First-principles data

compound, space group, theory, result, measured
Li2TlSe2, I4/mmm, vdW-DF-cx, mean density of states in a window of roughly ±0.2 eV centred on E_F 0.522 states/eV per atom, -
CsYV2O6 (cesium yttrium vanadium oxide), P4/mmm, PBE, mean density of states in a window of roughly ±0.2 eV centred on E_F 0.410 states/eV per atom; spin polarization ratio near the Fermi energy 85.91 %; maximum atom-resolved spin moment 0.987 μ_B, -
PdPtSi (palladium platinum silicide), P-62m, r²SCAN, mean density of states in a window of roughly ±0.2 eV centred on E_F 0.175 states/eV per atom, -
Au, -, r²SCAN, mean density of states in a window of roughly ±0.2 eV centred on E_F 0.271 states/eV per atom; mean Fermi velocity ⟨v_F⟩ 14.21 10⁵ m/s; Voigt–Reuss–Hill shear modulus 18.74 GPa; Young's modulus (Voigt–Reuss–Hill average) 54.06 GPa; C11 170.3 GPa; C12 148.0 GPa, "shear modulus = 28 GPa (hard), Young's modulus = 78 GPa (fcc), C11 = 186 GPa (single crystal, 298 K, adiabatic), C12 = 163 GPa (single crystal, 300 K)"